DFT results

LDA run on Ga4AsBi3 (R3m, No. 160) finished: density of states within about 0.2 eV of the Fermi level = 0.103 states/eV per atom
r²SCAN+rVV10 run on cobalt monoboride (Pnma, No. 62), +1.6% biaxial strain in the (001) plane finished: volume = 7.7 Å³ per atom [experiment: unstrained CoB (Pnma): volume = 7.86 Å³/atom (diffraction)]
HSE run on Ti-Nb-Zn compound TiNbZn2 (P4/mmm, No. 123) finished: density of states within about 0.2 eV of the Fermi level = 0.472 states/eV per atom, mean Fermi velocity = 5.473 10⁵ m/s
r²SCAN run on lithium sulphide (Pnma, No. 62) finished: volume = 14.4 Å³ per atom [experiment: Li2S (Fm-3m): volume = 15.62 Å³/atom (diffraction)]
r²SCAN+D3(BJ) run on TiAl3-type Pt3V, +0.75% uniaxial strain along [110] finished: volume = 14.6 Å³ per atom [experiment: unstrained Pt3V (I4/mmm): volume = 14.36 Å³/atom (diffraction)]
rMS-RPBEl run on WTaSe3S (Pm, No. 6), +1.5% biaxial strain in the (001) plane, other dimensions held finished: density of states within about 0.2 eV of the Fermi level = 0.461 states/eV per atom
HSE12 run on Pb3CdSe2STe (Cm, No. 8) finished: calculated band gap = 1.80 eV
r²SCAN run on SrSi2-type barium disilicide finished: energy of formation = -0.44 eV per atom [experiment: BaSi2 (Pnma): formation enthalpy = -36.6 kcal/mol, or -0.529 eV/atom (298 K)]
r²SCAN run on CaLaNi2Si4 (Amm2) finished: volume = 17.4 Å³ per atom
GFN1-xTB (tight binding) run on Al3InGa2As2P4 (C2) finished: longitudinal speed of sound in a polycrystal = 5.381 km/s, transverse speed of sound in a polycrystal = 2.836 km/s, elastic Debye temperature = 334.5 K
r²SCAN run on ordered In0.75Al0.25As (P3m1, No. 156) finished: lowest optical phonon at the zone centre (negative if imaginary) = 38.31 cm⁻¹, mean lattice thermal conductivity at 300 K = 18.77 W/(m K), lattice thermal conductivity across the c axis at 300 K = 20.69 W/(m K), mean lattice thermal conductivity at 300 K with a single isotope of each element = 18.80 W/(m K)
rSCAN run on Ta2AuSi (P4/mmm) finished: density of states within about 0.2 eV of the Fermi level = 0.474 states/eV per atom, mean Fermi velocity = 4.746 10⁵ m/s